Calculated properties

Task: estimate the PBE0 result for orthorhombic MgSnN$_{2}$.
Answer: computed widest gap near the Fermi level 2.959 eV and computed gap between filled and empty levels 2.959 eV
In experiments on MgSnN2 (alloy, Fm-3m), the band gap is 2.3 eV.

Q: What does rVV10 give for P$_{\mathrm{S}}$ (site 4 of 8) in triclinic Ta$_{2}$WSnS$_{8}$ (P1, triclinic) (1 in 16)?
A: The substitution energy is 1.2 eV.

Q: What does r2SCAN give for Si substituting for N (6-fold site) in ZnHfN2 (P3m1) (1 in 18) (remark: doubtful)?
A: The substitution energy is 4.7 eV.

Task: estimate the HSE06 result for the (010) rhombohedral ordered Sn$_{0.5}$Ge$_{0.5}$Se$_{0.5}$Te$_{0.5}$ surface (R3m, rhombohedral) (8.3 Å film).
Answer: computed smallest direct gap 1.132 eV

Task: estimate the PBEsol result for V$_{\mathrm{In}}^{0}$ in cubic Zr$_{6}$PtIn (Pm$\bar{3}$, cubic) (32-atom cell, from the pure elements).
Answer: formation energy 3.9 eV

Q: What does r2SCAN give for the (110) tetragonal MgMo$_{4}$Ir$_{5}$ surface (P4/mmm, tetragonal) (7.8 Å film) (remark: doubtful)?
A: The density of states within about 0.2 eV of the Fermi level is 0.847 states/eV per atom.

Q: What does r2SCAN give for monoclinic NbW$_{3}$Co$_{4}$Ge$_{4}$ (Pm, monoclinic)?
A: The density is 12.15 g/cm³, the mean distance to the nearest neighbour is 2.402 Å, the lattice constant a is 6.193 Å, the lattice constant b is 3.660 Å, the lattice constant c is 7.058 Å and the β of the conventional cell is 90.58 °.

Task: estimate the HSE06 result for Sr$_{\mathrm{Ba}}$ (10-fold site) in monoclinic Ba$_{2}$V$_{3}$O$_{9}$ (P2$_{1}$, monoclinic) (1 in 4).
Answer: computed gap between filled and empty levels 2.881 eV, net spin moment of the cell 2 μB and largest spin moment on one atom 0.788 μB

Q: What does PBEsol give for Ru substituting for Rh (next to 6 Al and 3 U) in URhAl (P-62m) (11.1% Ru)?
A: The density of states within about 0.4 eV of the Fermi level is 1.726 states/eV per atom, the spin polarisation near the Fermi level is 49.62 %, the net spin moment of the cell is 16.07 μB and the largest spin moment on one atom is 1.586 μB.

Task: estimate the PBEsol result for tetragonal MgAl$_{2}$Se$_{4}$ (I$\bar{4}$2m, tetragonal).
Answer: mean electronic relative permittivity 5.756, long-wavelength refractive index (mean over directions) 2.399 and birefringence (extraordinary less ordinary index) -0.088

Task: estimate the PBEsol result for H$_{\mathrm{i}}^{0}$ in monoclinic ZrCo$_{3}$Si$_{2}$ (C2/m, monoclinic) (36-atom cell).
Answer: density of states within about 0.4 eV of the Fermi level 0.683 states/eV per atom

Task: estimate the SOGGA result for the (110) tetragonal VHfTaC$_{3}$ surface (I4mm, tetragonal) (8.8 Å film) (remark: doubtful: it includes the strain energy of another functional's geometry).
Answer: surface energy 1.6 J/m2

Q: What does SOGGA11 give for Ti substituting for Zr (8-fold site) in Zr5Pb3Te (P63/mcm) (1 in 20)?
A: The density of states within about 0.4 eV of the Fermi level is 0.564 states/eV per atom.

Task: estimate the PBEsol result for the (111) cubic IrRh$_{3}$ surface (Pm$\bar{3}$m, cubic) (10.9 Å film).
Answer: work function 5.4 eV

Task: estimate the HSE06 result for the (010) orthorhombic V$_{9}$Cu surface (Cmmm, orthorhombic) (7.9 Å film) (remark: doubtful: it includes the strain energy of another functional's geometry).
Answer: surface energy 2.5 J/m2

Q: What does optB86b-vdW give for trigonal MoSiGe (P3$_{2}$12, trigonal)?
A: The shear modulus (Hill average) is 125.9 GPa, the Young's modulus (Hill average) is 308.4 GPa, the highest zone-centre vibration of the computed cell is 348.8 cm⁻¹, the median energy of the optical transitions is 2.264 eV, the energy of mixing from MoSi2 and MoGe2 in the P6222 structure is 36.00 meV/atom and the Poisson's ratio (Hill average) is 0.224.

Task: estimate the B3LYP result for Sr2AlGeAs (P-1).
Answer: computed widest gap near the Fermi level 0.973 eV and computed gap between filled and empty levels 0.973 eV

Task: estimate the PBEsol result for YMn₂Si (R3m) (remark: without LO-TO splitting).
Answer: highest zone-center phonon frequency 412 cm-1

Task: estimate the HSE06 result for tetragonal ZrIr$_{2}$Pd (P4/mmm, tetragonal).
Answer: density of states within about 0.4 eV of the Fermi level 0.502 states/eV per atom

Task: estimate the r2SCAN result for Ir$_{\mathrm{Fe}}$ (site 2 of 4) in cubic Fe$_{13}$Ge$_{3}$ (Pm$\bar{3}$m, cubic) (1 in 26).
Answer: density of states within about 0.4 eV of the Fermi level 0.664 states/eV per atom, spin polarisation near the Fermi level -44.52 %, net spin moment of the cell 64.77 μB and largest spin moment on one atom 2.869 μB

Q: What does PBEsol give for Rh$_{\mathrm{i}}^{0}$ in tetragonal BaRh$_{2}$Zn$_{2}$ (I4/mmm, tetragonal) (25-atom cell, from the pure elements)?
A: The formation energy is 1.1 eV.

Q: What does PBEsol give for Te$_{\mathrm{i}}^{0}$ in monoclinic Ge$_{7}$S$_{2}$SeTe$_{4}$ (Cm, monoclinic) (42-atom cell)?
A: The largest shift of a host atom is 2.506 Å.

Task: estimate the HSE06 result for the (001) cubic GdP surface (Fm$\bar{3}$m, cubic) (11.3 Å film) (remark: doubtful).
Answer: spin polarisation near the Fermi level 68.42 %

Task: estimate the PET-MAD-S 1.6 (machine-learned potential) result for tetragonal Ir$_{5}$Rh$_{3}$ (P4/mmm, tetragonal).
Answer: elastic constant C44 209.1 GPa and Poisson's ratio (Hill average) 0.231

Task: estimate the r2SCAN+rVV10 result for Al$_{\mathrm{In}}$ (site 2 of 2) in tetragonal Mg$_{12}$RhIn$_{3}$ (P4/mmm, tetragonal) (16.7% Al).
Answer: density of states within about 0.4 eV of the Fermi level 0.412 states/eV per atom

Task: estimate the HSE12s result for the (100) tetragonal Rb$_{2}$CrCl$_{4}$ surface (I4/mmm, tetragonal) (9.9 Å film) (remark: doubtful).
Answer: computed band gap 1.6 eV

Q: What does r2SCAN+D3(BJ) give for rhombohedral SnHgSe$_{2}$ (R3m, rhombohedral)?
A: The formation energy is -0.2 eV/atom.

Task: estimate the TM result for Y$_{\mathrm{La}}$ in orthorhombic LaAl$_{4}$ (Immm, orthorhombic) (1 in 5) (remark: doubtful: it includes the strain energy of another functional's geometry).
Answer: substitution energy 0.6 eV

Q: What does HSE06 give for the (001) surface of CsAgCl2 (P4/nmm) (9.7 Å film)?
A: The ionization energy is 6.0 eV.

Q: What does vdW-DF-cx give for V$_{\mathrm{Pt}}^{0}$ (site 2 of 4) in trigonal ordered PtSe$_{1.5}$Te$_{0.5}$ (P3m1, trigonal) (36-atom cell)?
A: The density of states within about 0.4 eV of the Fermi level is 0.343 states/eV per atom.

Q: What does PET-OMAD-S (machine-learned potential) give for the (010) monoclinic La$_{2}$PtSn$_{2}$ surface (C2/m, monoclinic) (7.0 Å film)?
A: The surface energy is 1.0 J/m2.

Q: What does SOGGA give for V$_{\mathrm{Cu}}^{0}$ (site 3 of 3) in orthorhombic Mg$_{2}$Cu$_{5}$Ga$_{4}$ (Fmmm, orthorhombic) (33-atom cell)?
A: The density of states within about 0.4 eV of the Fermi level is 0.287 states/eV per atom.